GGA-PBEsol run on defect chalcopyrite cadmium aluminum sulfide finished: V/N = 22 Å3/atom [measured: volume 22.82 Å³/atom (diffraction)]